We ran PET-OMAD-S (machine-learned potential) on orthorhombic ordered Ga$_{0.5}$Al$_{0.5}$As$_{0.5}$Sb$_{0.5}$ (Pmm2, No. 25) (-1.5% biaxial strain parallel to (001)) and found that its orientation-averaged phonon thermal conductivity at 300 K is 29.03 W/m·K and its isotropic average of the lattice thermal conductivity tensor at 300 K in the absence of isotopic disorder is 29.48 W/m·K.
We ran r²SCAN on trigonal ordered ZnS$_{0.5}$Se$_{0.5}$ (P3m1, No. 156) (+0.5% biaxial strain parallel to (0001)) and found that its orientation-averaged phonon thermal conductivity at 300 K is 16.00 W/m·K, its κ$_L$ (⊥ c, 300 K) is 16.14 W/m·K, its lattice contribution to the c-axis thermal conductivity at 300 K is 15.73 W/m·K and its isotropic average of the lattice thermal conductivity tensor at 300 K in the absence of isotopic disorder is 16.86 W/m·K.
We ran PET-OMat-S+D3(BJ) (machine-learned potential) on tetragonal Hf$_2$TiSiO$_8$ (I-4m2, No. 119) and found that its orientation-averaged phonon thermal conductivity at 300 K is 4.813 W/m·K, its κ$_L$ (⊥ c, 300 K) is 4.522 W/m·K, its lattice contribution to the c-axis thermal conductivity at 300 K is 5.396 W/m·K and its isotropic average of the lattice thermal conductivity tensor at 300 K in the absence of isotopic disorder is 4.826 W/m·K.
We ran r²SCAN on rhombohedral lanthanum fluorosulfide (LaSF) (R-3m, No. 166) and found that its orientation-averaged phonon thermal conductivity at 300 K is 4.125 W/m·K, its κ$_L$ (⊥ c, 300 K) is 4.558 W/m·K, its lattice contribution to the c-axis thermal conductivity at 300 K is 3.261 W/m·K and its isotropic average of the lattice thermal conductivity tensor at 300 K in the absence of isotopic disorder is 4.129 W/m·K.
We ran PET-OMat-S (machine-learned potential) on 6H-silicon carbide and found that its orientation-averaged phonon thermal conductivity at 300 K is 313.7 W/m·K, its κ$_L$ (⊥ c, 300 K) is 348.0 W/m·K, its lattice contribution to the c-axis thermal conductivity at 300 K is 245.1 W/m·K and its isotropic average of the lattice thermal conductivity tensor at 300 K in the absence of isotopic disorder is 351.6 W/m·K. In experiments on it, the thermal conductivity is 4.9 W/(cm K), or 490 W/(m K) (6H, 300 K), the thermal conductivity is 490 W/(m K) (6H, single crystal, in the basal plane, 300 K, high purity) and the thermal conductivity is 273 W/(m K) (6H, single crystal, along c, 300 K, semi-insulating).
We ran PET-OMat-S (machine-learned potential) on tetragonal SrCu$_2$O$_2$ (I4$_1$/amd, No. 141) (uniaxial strain ∥ [001]: +1%) and found that its orientation-averaged phonon thermal conductivity at 300 K is 2.032 W/m·K, its κ$_L$ (⊥ c, 300 K) is 1.957 W/m·K, its lattice contribution to the c-axis thermal conductivity at 300 K is 2.184 W/m·K and its isotropic average of the lattice thermal conductivity tensor at 300 K in the absence of isotopic disorder is 2.037 W/m·K.
When Ba2SrSeO6 (Fm-3m) is calculated with PET-OMAD-S (machine-learned potential), the orientation-averaged phonon thermal conductivity at 300 K is 2.726 W/m·K and the isotropic average of the lattice thermal conductivity tensor at 300 K in the absence of isotopic disorder is 2.750 W/m·K.
When hexagonal calcium oxide (CaO) (P6$_3$/mmc, No. 194) is calculated with PBEsol, the orientation-averaged phonon thermal conductivity at 300 K is 16.25 W/m·K, the κ$_L$ (⊥ c, 300 K) is 15.84 W/m·K, the lattice contribution to the c-axis thermal conductivity at 300 K is 17.08 W/m·K and the isotropic average of the lattice thermal conductivity tensor at 300 K in the absence of isotopic disorder is 16.70 W/m·K. Experimentally, CaO (Fm-3m) has a thermal conductivity of 30 W/(m K) (300 K) and a thermal conductivity of 13.9 W/(m K) (ceramic, pore-free).
When cubic MgSc$_2$O$_4$ (Fd-3m, No. 227) is calculated with PBEsol, the orientation-averaged phonon thermal conductivity at 300 K is 21.58 W/m·K and the isotropic average of the lattice thermal conductivity tensor at 300 K in the absence of isotopic disorder is 21.73 W/m·K.
When tetragonal KLiZnSe$_2$ (I-4m2, No. 119) is calculated with r²SCAN, the orientation-averaged phonon thermal conductivity at 300 K is 2.413 W/m·K, the κ$_L$ (⊥ c, 300 K) is 3.100 W/m·K, the lattice contribution to the c-axis thermal conductivity at 300 K is 1.039 W/m·K and the isotropic average of the lattice thermal conductivity tensor at 300 K in the absence of isotopic disorder is 2.484 W/m·K.
We ran PET-OMat-S (machine-learned potential) on chalcopyrite-type CuPN$_2$ (uniaxial strain ∥ [110]: +0.75%) and found that its orientation-averaged phonon thermal conductivity at 300 K is 9.414 W/m·K, its κ$_L$ (⊥ c, 300 K) is 8.025 W/m·K, its lattice contribution to the c-axis thermal conductivity at 300 K is 12.19 W/m·K and its isotropic average of the lattice thermal conductivity tensor at 300 K in the absence of isotopic disorder is 9.442 W/m·K.
We ran PBEsol on zinc-blende mercury selenide (F-43m, No. 216) (remark: doubtful) and found that its orientation-averaged phonon thermal conductivity at 300 K is 1.501 W/m·K and its isotropic average of the lattice thermal conductivity tensor at 300 K in the absence of isotopic disorder is 1.504 W/m·K. In experiments on HgSe (F-43m), the thermal conductivity is 0.01 W/(cm K) (300 K, lattice part).
When tetragonal ordered Mg$_{0.25}$Cd$_{0.25}$Hg$_{0.5}$S (I-42m, No. 121) is calculated with r²SCAN (remark: doubtful), the orientation-averaged phonon thermal conductivity at 300 K is 1.238 W/m·K, the κ$_L$ (⊥ c, 300 K) is 1.403 W/m·K, the lattice contribution to the c-axis thermal conductivity at 300 K is 0.909 W/m·K and the isotropic average of the lattice thermal conductivity tensor at 300 K in the absence of isotopic disorder is 1.249 W/m·K.
When orthorhombic BaMgS$_2$ (Pnma, No. 62) is calculated with PET-OMAD-S (machine-learned potential), the orientation-averaged phonon thermal conductivity at 300 K is 2.187 W/m·K and the isotropic average of the lattice thermal conductivity tensor at 300 K in the absence of isotopic disorder is 2.215 W/m·K.
When zinc telluride (ZnTe) (P = 4 GPa) is calculated with PBEsol (remark: doubtful), the orientation-averaged phonon thermal conductivity at 300 K is 19.47 W/m·K and the isotropic average of the lattice thermal conductivity tensor at 300 K in the absence of isotopic disorder is 20.86 W/m·K. In the lab, ZnTe (F-43m) at ambient pressure shows a thermal conductivity of 18 W/(m K) (300 K).
When Ga3Sb2N (Cmc21) is calculated with PET-OMAD-S (machine-learned potential), the orientation-averaged phonon thermal conductivity at 300 K is 10.83 W/m·K and the isotropic average of the lattice thermal conductivity tensor at 300 K in the absence of isotopic disorder is 11.04 W/m·K.
When BaZnO2 (Cmcm) (+2% biaxial strain in the (010) plane) is calculated with r²SCAN, the orientation-averaged phonon thermal conductivity at 300 K is 4.022 W/m·K and the isotropic average of the lattice thermal conductivity tensor at 300 K in the absence of isotopic disorder is 4.043 W/m·K.
When orthorhombic LaO$_2$ (Amm2, No. 38) is calculated with PET-OMat-S (machine-learned potential), the orientation-averaged phonon thermal conductivity at 300 K is 7.698 W/m·K and the isotropic average of the lattice thermal conductivity tensor at 300 K in the absence of isotopic disorder is 7.704 W/m·K.
We ran PET-OMat-S (machine-learned potential) on ilmenite-type MgGeO3 (R-3) (-0.5% uniaxial strain along [0001]) and found that its orientation-averaged phonon thermal conductivity at 300 K is 12.29 W/m·K, its κ$_L$ (⊥ c, 300 K) is 13.23 W/m·K, its lattice contribution to the c-axis thermal conductivity at 300 K is 10.40 W/m·K and its isotropic average of the lattice thermal conductivity tensor at 300 K in the absence of isotopic disorder is 12.58 W/m·K.
When rhombohedral LiCdSeI (R3m, No. 160) is calculated with r²SCAN, the orientation-averaged phonon thermal conductivity at 300 K is 2.954 W/m·K, the κ$_L$ (⊥ c, 300 K) is 3.436 W/m·K, the lattice contribution to the c-axis thermal conductivity at 300 K is 1.992 W/m·K and the isotropic average of the lattice thermal conductivity tensor at 300 K in the absence of isotopic disorder is 2.983 W/m·K.
We ran PET-MAD-S 1.6 (machine-learned potential) on cubic ZrRu$_2$Si (Fm-3m, No. 225) (P = 1.5 GPa) and found that its orientation-averaged phonon thermal conductivity at 300 K is 21.47 W/m·K and its isotropic average of the lattice thermal conductivity tensor at 300 K in the absence of isotopic disorder is 24.27 W/m·K.
We ran PET-OMAD-S (machine-learned potential) on cubic ordered Sr$_{0.75}$Ca$_{0.25}$F$_2$ (Pm-3m, No. 221) and found that its orientation-averaged phonon thermal conductivity at 300 K is 4.460 W/m·K and its isotropic average of the lattice thermal conductivity tensor at 300 K in the absence of isotopic disorder is 4.465 W/m·K.
We ran PBEsol on cubic BAs (F-43m) and found that its orientation-averaged phonon thermal conductivity at 300 K is 1226 W/m·K and its isotropic average of the lattice thermal conductivity tensor at 300 K in the absence of isotopic disorder is 1411 W/m·K. In experiments on BAs (F-43m), the thermal conductivity is 1300 W/(m K) (cubic).
We ran r²SCAN on tetragonal gallium nitride (GaN) (P4$_2$/mnm, No. 136) (P = 8 GPa) and found that its orientation-averaged phonon thermal conductivity at 300 K is 160.0 W/m·K, its κ$_L$ (⊥ c, 300 K) is 143.4 W/m·K, its lattice contribution to the c-axis thermal conductivity at 300 K is 193.3 W/m·K and its isotropic average of the lattice thermal conductivity tensor at 300 K in the absence of isotopic disorder is 175.2 W/m·K. As measured, GaN (P63mc) has a thermal conductivity of 2 W/(cm K) (single crystal, 1e+18 carriers per cm³, in the basal plane, 298 K, n-type, laser flash). As measured, GaN (P63mc) at ambient pressure has a thermal conductivity of 2.3 W/(cm K) (bulk) and a thermal conductivity of 200 W/(m K) (along c).
We ran r²SCAN on tetragonal Ga$_2$S$_2$Se (I4$_1$md, No. 109) and found that its orientation-averaged phonon thermal conductivity at 300 K is 4.554 W/m·K, its κ$_L$ (⊥ c, 300 K) is 4.688 W/m·K, its lattice contribution to the c-axis thermal conductivity at 300 K is 4.287 W/m·K and its isotropic average of the lattice thermal conductivity tensor at 300 K in the absence of isotopic disorder is 4.623 W/m·K.
We ran PET-MAD-S 1.6 (machine-learned potential) on tetragonal ordered Cd$_{0.75}$Zn$_{0.25}$S (P-4m2, No. 115) and found that its orientation-averaged phonon thermal conductivity at 300 K is 8.139 W/m·K, its κ$_L$ (⊥ c, 300 K) is 8.620 W/m·K, its lattice contribution to the c-axis thermal conductivity at 300 K is 7.177 W/m·K and its isotropic average of the lattice thermal conductivity tensor at 300 K in the absence of isotopic disorder is 8.442 W/m·K.
When tetragonal ordered Sc$_{0.5}$Al$_{0.5}$N (P-4m2, No. 115) (P = 3 GPa) is calculated with PET-MAD-S 1.6 (machine-learned potential), the orientation-averaged phonon thermal conductivity at 300 K is 93.44 W/m·K, the κ$_L$ (⊥ c, 300 K) is 105.9 W/m·K, the lattice contribution to the c-axis thermal conductivity at 300 K is 68.56 W/m·K and the isotropic average of the lattice thermal conductivity tensor at 300 K in the absence of isotopic disorder is 93.51 W/m·K.
When rock-salt magnesium selenide is calculated with PET-MAD-S 1.6 (machine-learned potential), the orientation-averaged phonon thermal conductivity at 300 K is 10.71 W/m·K and the isotropic average of the lattice thermal conductivity tensor at 300 K in the absence of isotopic disorder is 11.04 W/m·K.
We ran PET-OMat-S+D3(BJ) (machine-learned potential) on emplectite CuBiS$_2$ and found that its orientation-averaged phonon thermal conductivity at 300 K is 2.779 W/m·K and its isotropic average of the lattice thermal conductivity tensor at 300 K in the absence of isotopic disorder is 2.785 W/m·K. As measured, it has a thermal conductivity of 0.5 W/(m K) (300 K).
When rhombohedral ordered Mg$_{0.6}$Zn$_{0.4}$O (R-3m, No. 166) (P = 2 GPa) is calculated with PET-OMAD-S (machine-learned potential), the orientation-averaged phonon thermal conductivity at 300 K is 9.489 W/m·K, the κ$_L$ (⊥ c, 300 K) is 11.06 W/m·K, the lattice contribution to the c-axis thermal conductivity at 300 K is 6.353 W/m·K and the isotropic average of the lattice thermal conductivity tensor at 300 K in the absence of isotopic disorder is 9.753 W/m·K.
When trigonal ordered Sn$_{0.25}$Si$_{0.75}$ (P-3m1, No. 164) is calculated with PET-OMat-S (machine-learned potential), the orientation-averaged phonon thermal conductivity at 300 K is 39.21 W/m·K, the κ$_L$ (⊥ c, 300 K) is 44.45 W/m·K, the lattice contribution to the c-axis thermal conductivity at 300 K is 28.75 W/m·K and the isotropic average of the lattice thermal conductivity tensor at 300 K in the absence of isotopic disorder is 42.98 W/m·K.
We ran r²SCAN on tetragonal lithium gallate (LiGaO$_2$) (I4$_1$/amd, No. 141) and found that its orientation-averaged phonon thermal conductivity at 300 K is 10.29 W/m·K, its κ$_L$ (⊥ c, 300 K) is 11.09 W/m·K and its isotropic average of the lattice thermal conductivity tensor at 300 K in the absence of isotopic disorder is 10.34 W/m·K. In experiments on LiGaO2 (Pna21), the thermal conductivity is 17 W/(m K) (single crystal, 295 K, 3-omega).